DFT results

1. wurtzite ZnO, (0001) film at 0% biaxial strain: r2SCAN+rVV10 average QTAIM atomic charge of Zn 1.29 e, average QTAIM atomic charge of O -1.29 e
2. hydroxylated m-ZrO2(-111) with 4.5 bridging OH/nm², full inhibitor layer of acetylacetone (enol) (bound by Hacac + OH* → C5H7O2* + H2O), surface cell area 1.33 nm², 3.0 molecules nm⁻²: r2SCAN+rVV10 (remark: this method missed its lab check on layers' densities and losses) mean ΔEr per molecule -0.85 eV, reaction energy of putting back the most weakly held molecule -0.53 eV
3. zincblende GeSi, Be(Ge) defect: r2SCAN meta-GGA net atomic charge of Be from Bader analysis, defect charge state -2 1.48 e
4. reaction Rh(C2H4)2(Cp)* → Rh(cyclo[CCHCHCHCH])(C2H4)2* + H* on Rh(211): harmonic transition-state theory on rev-vdW-DF2 (remark: this method missed its lab check on barriers; the barrier may be far too high, as the path may not begin at the reactant's lowest pose; only an estimate, as no saddle converged) 200 °C forward rate constant, log10(k/s⁻¹) 10.7, 300 °C forward rate constant, log10(k/s⁻¹) 11.3, 400 °C forward rate constant, log10(k/s⁻¹) 11.7, log10 of the backward rate constant in site⁻¹ s⁻¹ at 300 °C and unit coverages -2.8, log10 of the reactive sticking coefficient at 300 °C 0.0
5. WSi2 [I4/mmm], C11b structure, under a constant hydrostatic pressure of 8 GPa, in tension along [100], other stresses relaxed, stress and strain counted from the hydrostatic state: r2SCAN meta-GGA (remark: past the first instability in r2SCAN) volume change at 15% tensile strain 8.5 %, volume change at 16.2% tensile strain 8.8 %, volume change at 17.5% tensile strain 8.5 %
6. α-cristobalite SiO2(101) with 4.9 single silanols per nm², surface O atom (bonded to H and Si, and to Hf of the adsorbate; level with the adsorbate-free surface's top heavy atom) beside the adsorbed product of the step Hf-O-H* + InMe3 → Hf-O-InMe2* + CH4 (earlier: HfCl4 binds at O-H and loses Cl as HCl, then H2O replaces the grafted group's Cl with OH, releasing HCl (three times)), coverage 0.61 per nm²: r2SCAN+rVV10 (remark: the product may have lower forms) oxygen–hydrogen bond length 0.97 Å, oxygen–silicon bond length 1.66 Å, oxygen–hafnium bond distance to the adsorbate 2.31 Å
7. F atom transfer from adsorbed SiH3F to the Si-terminated C54-TiSi2(111) surface, leaving SiH3*: r2SCAN+rVV10//rev-vdW-DF2 (remark: the same calculation in rev-vdW-DF2 missed its lab check; the saddle has no imaginary mode on a rigid slab) activation energy (Ea) relative to the adsorbed reactant state 0.59 eV, ETS relative to the gas-phase reactant 0.09 eV
8. the aqueous equilibrium [WOF3(OH)(H2O)] + HF ⇌ [WOF4(H2O)] + H2O: PBE0-D3(BJ)/SMD//B3LYP-D4 with 12 explicit outer waters (remark: not checked against measurements, and ωB97M-V/SMD's mean absolute error on binding constants is 1.8 log units) log K at 25 °C -6.6
9. wurtzite GaN with B on 8.33% of the cation sites, (0001) film at -2% biaxial strain, one quasi-random Ga44B4N48 cell, single domain: r2SCAN+rVV10 clamped-ion piezoelectric constant e33 -0.94 C m⁻², internal-strain term of e33 1.19 C m⁻², clamped-ion C33 524 GPa
10. free sheet of graphene, one impact of a neutral 35 eV Ar atom, 0° off normal, aimed 0.1 Å from the center of the most open top-layer hollow, initial line of flight 1.32 and 1.36 Å from two top C atoms, T_sub = 0 K, depth w.r.t. the uppermost host atom (+ below, − above): r2SCAN molecular dynamics (remark: one trajectory, not a mean) distance from the impinging particle to its closest neighbor after 1 fs of simulation time 3.43 Å, distance from the impinging particle to its closest neighbor after 6 fs of simulation time 2.85 Å, distance from the impinging particle to its closest neighbor after 11.1 fs of simulation time 2.30 Å, distance from the impinging particle to its closest neighbor after 16.8 fs of simulation time 1.90 Å, distance from the impinging particle to its closest neighbor after 19.7 fs of simulation time 1.82 Å, distance from the impinging particle to its closest neighbor after 31.8 fs of simulation time 2.12 Å
11. a vacancy of Mo in free-standing monolayer 2H-MoTe2: HSE06 hybrid DFT (remark: such values missed their lab check) charge-state transition level (0/1+) referenced to the VBM 0.26 eV, charge-state transition level (0/1+) under the CBM 1.31 eV, (+1/0) charge transition level relative to the vacuum level -4.95 eV, charge-state transition level (1-/0) referenced to the VBM 0.78 eV, charge-state transition level (1-/0) under the CBM 0.79 eV, (0/-1) charge transition level relative to the vacuum level -4.44 eV
12. Pt2Si (diplatinum silicide) [I4/mmm, no. 139], (103) face, outer planes as cut: Pt/Pt/Si/Pt at depths of 0.0/0.9/1.3/1.8 Å, axes: 4.0 × 4.0 × 6.0 Å: rev-vdW-DF2 (remark: not checked against measurements) WF 5.51 eV [experiment: Pt2Si (I4/mmm): work function = 5.17 eV (photoemission in ultrahigh vacuum)]
13. Ba-Nb co-doped m-ZrO2 (P21/c), 3.12 cat% Ba and 6.25 cat% Nb, no applied stress, one SQS realization with cell contents Zr29Nb2BaO64: r2SCAN meta-GGA (remark: not checked against measurements) ε∞ (mean) 4.96
14. gas-phase protolysis Pt(MeCp)(CH3)3 + CH3OH → Pt(CH3O)(CH3)3 + MeCpH, MeCpH: 1-methylcyclopentadiene: ωB97X-D3(BJ) activation entropy ΔS‡ at 298 K and 1 bar for the singlet pathway from isolated reactants -184.8 J/(mol K), zero-point energy of the singlet transition state relative to the separated reactants -3.5 kJ mol⁻¹
15. Al-doped Pbcn HfO2 (6.25 cat.% Al) with compensating O vacancies on 1.56% of O sites, no applied stress, one SQS realization with cell contents Hf30Al2O63: HSE06 on r2SCAN+rVV10 geometries (remark: not checked against measurements) E_HOMO − E_HOMO(polar Pca2_1 phase), anion-aligned -0.27 eV, ΔEC relative to the polar Pca21 phase (aligned at the anions) -0.16 eV
16. amorphous InGaZnO4, Zn atom (bonded to 5 O; to 4 O without the defect; 2.74 Å from the defect) at interstitial H (charge -1; as a hydroxyl; nearest metals Ga at 2.5 Å, Zn at 2.7 Å, In at 3.0 Å, In at 3.2 Å and Zn at 3.6 Å): r2SCAN meta-GGA (remark: not checked against measurements; a learned potential made the glass; metals trap two of the electrons, and in HSE06 such forms are almost never as stable as charge +1; includes a lasting rearrangement of the glass; without the cell's charged background, about 0.2 eV higher per unit of positive charge; with the core hole its sign may differ) Zn 1s binding energy shift in the initial-state approximation, relative to the Zn mean in the pristine film -0.53 eV, initial-state Zn 1s core-level shift (CLS) from the same atom's binding energy in the pristine structure -0.31 eV